Task: estimate the PBE0@PBE result for a two-dimensional structure of ordered SnS0.5Se0.5 (Pmc2_1) (layer count 2).
Answer: calculated minimum vertical band gap 2.304 eV

Q: What does LDA give for a two-dimensional structure of ordered SnSe0.5Te0.5 (P2_1/m) (layer count 2)?
A: The electron affinity χ is 3.73 eV.

Q: What does r2SCAN give for Mn on the Cd site (next to 3 S and 1 Te) in ordered CdS0.5Te0.5 (P3m1) (+3% biaxial strain in the (0001) plane (indexed on the ordered cell), 1 in 18)?
A: The net spin magnetisation per cell is 5 Bohr magnetons and the highest spin magnetic moment among all atomic sites is 4.316 Bohr magnetons.

Task: estimate the PBE result for Ba3Ge2 (P4_32_12) (remark: doubtful: it includes the strain energy of another functional's geometry).
Answer: formation energy per atom -0.53 eV atom⁻¹

Task: estimate the PBE+D3(BJ) result for an ordered Si1.5Ge0.5C(0 1 0) slab (Cc) (slab thickness = 5.0 Å) (remark: doubtful: it includes the strain energy of another functional's geometry).
Answer: E_surf 1.69 J/m²

Q: What does r2SCAN give for La3YO6 (Pm) (remark: doubtful: it includes the strain energy of another functional's geometry)?
A: The formation energy per atom is -3.77 eV atom⁻¹.

Q: What does r2SCAN give for Ta on the W site in WMo2 (P-3m1) (1 out of 9)?
A: The substitution energy is -0.54 eV.

Q: What does PBE+D3(BJ) give for HfZrN2Cl2 (C2/m)?
A: The directional harmonic mean hole mass ⟨1/mh*⟩⁻¹ is 0.949 m0.

Task: estimate the PBE result for BaSr2Zr2SnO9 (Cmmm) (remark: doubtful: the cell and its end members may not have kept one structure).
Answer: enthalpy of mixing ΔH_mix from the Cmmm end members Ba3Zr2SnO9 and Sr3Zr2SnO9 1.074 meV atom⁻¹

Q: What does HSE06@PBE give for a two-dimensional structure of PtZnO2 (P4/nmm) (layer count 3)?
A: The ionization potential is 6.76 eV.

Task: estimate the revPBE result for an ordered NiGe0.5Si0.5(0 1 0) slab (Pmc2_1) (slab thickness = 5.6 Å).
Answer: workfunction 4.00 eV

Q: What does PBE+D3(BJ) give for As on the Se site in PtSeTe (P3m1) (1 out of 9)?
A: The near-Fermi-level density of states (DOS, window half-width ≈ 0.4 eV) is 0.314 states/eV per atom.

Task: estimate the rev-vdW-DF2 result for Cu4InGa3O8 (P2/m).
Answer: calculated widest DOS gap near the Fermi level EF 0.524 eV and calculated E_LUMO − E_HOMO 0.524 eV

Q: What does LAK give for a two-dimensional structure of 12R-lead(II) iodide (layer count 3)?
A: The ionization potential is 6.41 eV.

Task: estimate the PBE0@PBE result for a neutral S interstitial in W2MoS5Te (Cm) (27 atoms per supercell).
Answer: calculated widest DOS gap near the Fermi level EF 2.164 eV and calculated E_LUMO − E_HOMO 2.164 eV

Task: estimate the PET-OMat-S (machine-learned potential) result for CoAu3 (Pm-3m) (remark: not the ground state).
Answer: formation energy per atom 0.21 eV atom⁻¹

Q: What does PBEsol give for the (001) surface of diamond-cubic Ge (Fd-3m) (9.9 Å film, hydrogen-capped)?
A: The distance between the slab's top and bottom atomic planes, not counting H is 8.430 angstrom and the d_min (non-H atoms only) is 2.442 angstrom.

Task: estimate the LDA result for columbite titania.
Answer: calculated widest DOS gap near the Fermi level EF 2.550 eV and calculated E_LUMO − E_HOMO 2.550 eV
Experiment gives TiO2 (Pbcn) a band gap of 3.18 eV (powder, nanostructure, valence-loss EELS and UV-VIS diffuse reflectance).

Q: What does LDA give for SnHfO3 (R-3)?
A: The calculated minimum vertical band gap is 3.108 eV.

Q: What does r2SCAN+D3(BJ) give for a zinc-blende aluminium phosphide(1 1 0) slab (slab thickness = 7.7 Å) (remark: doubtful: it includes the strain energy of another functional's geometry)?
A: The E_surf is 1.19 J/m².

Task: estimate the PBEsol result for Y2Hf2O7 (C2/m).
Answer: a-axis lattice constant 6.858 angstrom, cell parameter along the b axis 9.419 angstrom and unit-cell edge length c 5.516 angstrom

Task: estimate the SCAN result for CuPt-ordered InGaP2 (R3m).
Answer: calculated widest DOS gap near the Fermi level EF 1.073 eV and calculated E_LUMO − E_HOMO 1.073 eV
In the lab, it shows a band gap of 1.85 eV (CuPt-ordered, 298 K, ordered alloy, smallest gap observed).

Task: estimate the LDA result for SbAs7S12 (Pm).
Answer: electron effective mass m* 0.36 m0

Task: estimate the PET-OMat-S (machine-learned potential) result for TaNbC (P3m1).
Answer: elastic constant C44 77.21 GPa

Q: What does LDA give for an ordered Mg0.25Zn0.75O(0 1 0) slab (Cm) (slab thickness = 8.1 Å)?
A: The calculated band gap is 1.87 eV.
When Mg0.25Zn0.75O (alloy, P63mc) is measured, the band gap is 3.83 eV (film, optical absorption).

Task: estimate the PBEsol result for V2TaNbS8 (Immm).
Answer: average bond length from Ta to its 6 closest atoms 2.429 angstrom

Q: What does PBE give for a TiMo(1 0 0) slab (Cmmm) (slab thickness = 6.3 Å)?
A: The workfunction is 3.66 eV.

Q: What does GFN1-xTB (tight binding) give for wurtzite Si0.5Ge0.5?
A: The volume is 23.2 Å^3/atom.

Q: What does MS2 give for Fe on the Ru site (next to 4 Ni, 4 Ru and 4 Zr) in ScZrRu3Ni3 (P-4m2) (16.7% Fe doping)?
A: The near-Fermi-level density of states (DOS, window half-width ≈ 0.4 eV) is 0.860 states/eV per atom, the spin polarization ratio near the Fermi energy is 1.31 %, the net spin magnetisation per cell is 1.689 Bohr magnetons and the highest spin magnetic moment among all atomic sites is 1.908 Bohr magnetons.

Task: estimate the LDA result for an ordered ZnS0.75Se0.25(0 1 0) slab (Cm) (slab thickness = 9.6 Å).
Answer: ionization potential 6.05 eV

Task: estimate the r2SCAN result for neutral In on the Te site in indium monotelluride-II (32 atoms per supercell).
Answer: average outward displacement of the defect's nearest neighbors -0.070 angstrom and greatest distance moved by any host atom 0.070 angstrom

Task: estimate the PBEsol result for a neutral As vacancy in zinc-blende GaAs (F-43m) (32-atom cell).
Answer: average outward displacement of the defect's nearest neighbors -0.261 angstrom and greatest distance moved by any host atom 0.261 angstrom